hexagonal diamond Sn (P63/mmc), -3% biaxial strain in the (11-20) plane
functional: r2SCAN meta-GGA
volume: 33.9 Å³ per atom
measured: unstrained Sn (I41/amd): volume 27.06 Å³/atom (298 K, diffraction)

Ga$_3$AlP$_4$ (#38), +1.5% biaxial strain in the (001) plane
functional: PET-OMat-S (machine-learned potential)
volume: 21.2 Å³ per atom

zinc-blende SiGe (#216)
functional: revTPSS
volume: 21.5 Å³ per atom

tetragonal PbTiO$_3$
functional: PET-OMAD-S (machine-learned potential)
volume: 12.6 Å³ per atom
measured: volume 12.67 Å³/atom (158 K, diffraction)

GeSi$_2$N$_4$ (#11), +2% biaxial strain in the (001) plane
functional: PET-OMat-S (machine-learned potential)
volume: 11.6 Å³ per atom

WMoP2I2 (Pmc21), at 1 GPa
functional: optB88-vdW
volume: 23.1 Å³ per atom

PbHg$_2$ZnTe$_4$ (#25), +1% biaxial strain in the (001) plane
functional: DFT (PBE)
volume: 38.2 Å³ per atom

Cr3O (P-31c), -1.2% uniaxial strain along [0001]
functional: CHGNet 0.3.0 (machine-learned potential)
volume: 10.0 Å³ per atom

PtNi3GeSi3 (Pm), at 3 GPa
functional: DFT (PBEsol)
volume: 12.7 Å³ per atom

Hf2GeSiO8 (I-4)
functional: DFT (PBEsol)
volume: 10.0 Å³ per atom

Pb$_2$ZrGeN$_4$ (#8), at 15 GPa
functional: MACE-MPA-0 (machine-learned potential)
volume: 14.4 Å³ per atom

hexagonal MoP
functional: DFT (PBEsol)
volume: 14.1 Å³ per atom
measured: volume 14.35 Å³/atom (diffraction)

CaMoO3 (Pm-3m), at 20 GPa
functional: LAK
volume: 11.5 Å³ per atom
measured: CaMoO3 (Pnma) at ambient pressure: volume 11.84 Å³/atom (diffraction)

BaGa$_2$As$_2$ (#14)
functional: PET-OMAD-S (machine-learned potential)
volume: 25.2 Å³ per atom
measured: volume 25.62 Å³/atom (200 K, diffraction)

BaTl$_2$ (#191)
functional: PET-OMat-S (machine-learned potential)
volume: 35.9 Å³ per atom

SnGeSe$_4$ (#12), P-3m1 order
functional: PBE+D3(BJ)
volume: 23.7 Å³ per atom